Computed values

YBiO2Se (Cmcm), ε_biax = +2.4% in the (100) plane by mBJ → calculated smallest direct gap 2.522 eV
Zr3As4 (I-43d) by PET-OMat-S (machine-learned potential) → bulk modulus 111 GPa
HfWN (P4/nmm) by r2SCAN meta-GGA (remark: doubtful) → elastic Debye temperature 446.2 K
C40 NbSi2 by r2SCAN+rVV10 → volume 14.5 Å³/atom; vs measured: volume 14.60 Å³/atom (diffraction)
In2AlN3 (P3m1) by GGA-PBEsol → volume 13.8 Å³/atom
Nb3Ru4Zn (R-3m) by r2SCAN meta-GGA → volume 15.1 Å³/atom
MgLa2CoO6 (R-3), -0.8% uniaxial strain along [0001] by SOGGA11 → volume 11.4 Å³/atom
Hf3Fe2Ni (I4/mmm), I4/mmm atomic arrangement with 67% mixed pairs by WC (remark: doubtful: it includes the strain energy of another functional's geometry) → energy relative to the P4/mmm order 3.603 meV/atom
C24H56BiI9N4 (P-1) by HSE06 hybrid DFT → calculated smallest direct gap 2.897 eV; vs measured: optical gap 1.58 eV (absorption onset)
C4H12Cl2CuN20 (P4nc) by r2SCAN+D3(BJ)-ATM → largest spin moment on one atom 0.693 μB
C12H14MnN4O14 (P-1) by BEEF-vdW → lowest optical phonon at the zone centre (negative if imaginary) 42.08 cm⁻¹
FeCuGa2 (P4/mmm) by PBEsol+DMFT → largest lasting moment of a d shell in the paramagnet 1.077 μB, largest instantaneous moment of a d shell 1.924 μB, mass enhancement of the quasiparticles 2.755
PdCo2PtSn2 (P3m1) by r2SCAN meta-GGA → density of states within about 0.2 eV of the Fermi level 0.405 states/eV per atom, spin polarisation near the Fermi level -30.66 %, shear modulus (Hill average) 24.05 GPa, Young's modulus (Hill average) 67.71 GPa, elastic constant C11 181.1 GPa, elastic constant C12 111.8 GPa
W2Mo2S5Te3 (P3m1), -2.4% uniaxial deformation along [11-20] by r2SCAN+D3(BJ) → energy relative to the unstrained cell 7.623 meV/atom, uniaxial stress, positive in tension -5.052 GPa
α-Ta5Si3 (I4/mcm) by DFT-LDA → density of states within about 0.4 eV of the Fermi level 0.518 states/eV per atom
Ti2ZnGa (P4/mmm), (001)-plane biaxial strain: +3.6%, cell clamped out of plane by GGA-PBEsol → density of states within about 0.2 eV of the Fermi level 0.956 states/eV per atom, energy relative to the unstrained cell 27.64 meV/atom, mean in-plane stress, positive in tension 8.091 GPa
Ba4Cu2S5O (C2/m) by r2SCAN meta-GGA (remark: doubtful: it includes the strain energy of another functional's geometry) → formation energy -1.73 eV/atom
CoNiAgCu (Pmm2) by GGA-PBEsol → net magnetic moment 0.52 μB/atom
ZrHfSe2Te2 (P2/m), +1.5% uniaxial deformation along [100] by HISS → calculated band gap 0.20 eV
Fe2As2O7 (P21/c) by TASK → calculated band gap 0.00 eV
SnPtS4 (Pma2) by GGA-PBEsol → volume 21.7 Å³/atom
AgCu3In3 (I4mm) by optB88-vdW (remark: doubtful: it includes the strain energy of another functional's geometry) → formation energy 0.12 eV/atom
MgLaAgPb2 (I-4m2) by GGA-PBEsol → density of states within about 0.2 eV of the Fermi level 0.588 states/eV per atom
HfZr4Zn (P4/mmm) by GGA-PBEsol → bulk modulus 102 GPa